DFT results

At the PBEsol level, the (001) facet of AuKCl4 (No. 14) (thickness t = 18.1 Å) shows an ionisation energy of 6.43 eV. At the r2SCAN level, Zn3Cu2PdScHf2 (No. 38) (remark: doubtful: it includes the strain energy of another functional's geometry) shows an enthalpy of mixing ΔH_mix from the P-62m end members Hf3PdCu2Zn3 and Sc3PdCu2Zn3 of 1.906 meV atom⁻¹. At the r2SCAN level, neutral O in an interstitial position in Co3Ti5 (No. 193) (32-atom supercell) shows a mean density of states in a window of roughly ±0.4 eV centred on E_F of 1.020 states/eV per atom. At the vdW-DF-cx level, P at the S position in spinel Cr2CdS4 (No. 227) (12.5% P-doped) shows a net spin magnetisation per cell of 11 Bohr magnetons and a largest local magnetic moment (spin contribution) of 2.860 Bohr magnetons. At the rev-vdW-DF2 level, Fe at the Ni position in NiSr2Si3 (No. 25) (substituted fraction x = 1/4) (remark: doubtful: it includes the strain energy of another functional's geometry) shows a substitution energy of 1.16 eV. At the optPBE-vdW level, Hg8SeS3Te4 (No. 5) shows an enthalpy of mixing ΔH_mix from the I-42d end members Hg2SeTe and Hg2STe of 0.883 meV atom⁻¹. At the mBEEF level, the (110) facet of AuY2Mg (No. 123) (thickness t = 10.4 Å) shows a mean density of states in a window of roughly ±0.2 eV centred on E_F of 0.808 states/eV per atom. According to optB88-vdW, Cd at the Ag position (next to 9 Ag and 5 Sc) in Ag3Sc2 (No. 139) (substituted fraction x = 1/15) has a mean density of states in a window of roughly ±0.4 eV centred on E_F of 0.753 states/eV per atom. At the PBEsol level, the (101) facet of Ga3VNb4 (No. 140) (thickness t = 4.4 Å) shows a mean density of states in a window of roughly ±0.2 eV centred on E_F of 0.788 states/eV per atom. According to r2SCAN+rVV10, a sheet of NbWS3Se (Pm) (1 layer) (remark: doubtful) has a workfunction of 5.75 eV. At the PET-MAD-S 1.6+D3(BJ) (machine-learned potential) level, Sn2ZrS4Se2 (No. 12) shows a softest optical mode frequency at q = 0 (negative if unstable) of 50.98 cm^-1. According to HSE06, Al5PdY (No. 123) has a mean density of states in a window of roughly ±0.4 eV centred on E_F of 0.255 states/eV per atom. According to LDA, a neutral H interstitial in alpha-cristobalite GeO2 (P41212) (24-atom cell) has a computed largest spacing between adjacent energy levels near the Fermi level of 2.975 eV and a computed energy separation between the highest filled and lowest empty states of 0.000 eV. In experiments on undoped GeO2 (rutile, P42/mnm), the band gap is 4.68 eV (10 K, optical absorption). At the HSE06 level, Ta2SrO6 (No. 12) shows a computed minimum direct band gap of 5.833 eV. Experimentally, Ta2SrO6 (orthorhombic, Pnma) has a band gap of 4.4 eV. According to rVV10, MoTa2ZrS8 (No. 25) (remark: doubtful: two programs disagree under rVV10) has a mean density of states in a window of roughly ±0.4 eV centred on E_F of 0.484 states/eV per atom. According to MS-PBEl, CuAuPd3 (No. 15) (remark: doubtful: it includes the strain energy of another functional's geometry) has a heat of formation of -0.08 eV per atom. At the PBEsol level, the (101) facet of Sn2Co2Ca (No. 139) (thickness t = 7.8 Å) shows a mean density of states in a window of roughly ±0.2 eV centred on E_F of 0.773 states/eV per atom. According to LDA, N at the C position (site 1 of 2) in W4C3Si (No. 194) (16.7% N-doped) has a mean density of states in a window of roughly ±0.4 eV centred on E_F of 0.580 states/eV per atom. At the r2SCAN level, Hg at the Ag position in AgRb2Br3 (No. 62) (substituted fraction x = 1/8) (remark: doubtful: a missing or small moment may come from starting with too little spin, or none) shows a substitution energy of 0.94 eV. At the r2SCAN+SOC level, the (110) facet of ScY4S4 (No. 87) (thickness t = 11.9 Å) shows a workfunction of 2.63 eV. At the rMGGAC level, Ag6TaNbTe8 (P-4m2) shows a computed largest spacing between adjacent energy levels near the Fermi level of 1.361 eV and a computed energy separation between the highest filled and lowest empty states of 1.361 eV. At the PET-OMAD-S (machine-learned potential) level, the (100) facet of Nb2ZrHfSi2 (No. 107) (thickness t = 5.7 Å) shows an E_surf of 2.36 J m-2. According to PBEsol, neutral antisite W on the Sc sublattice in WScRa2O6 (No. 225) (40-atom supercell, referenced to the pure elements) has a formation energy E_f of 5.36 eV. At the PBEsol level, CdTlRbSe2 (No. 12) shows a transverse wave speed c_T in a polycrystalline solid of 1.116 km s⁻¹ and a Debye temperature from elastic wave velocities of 115.6 K.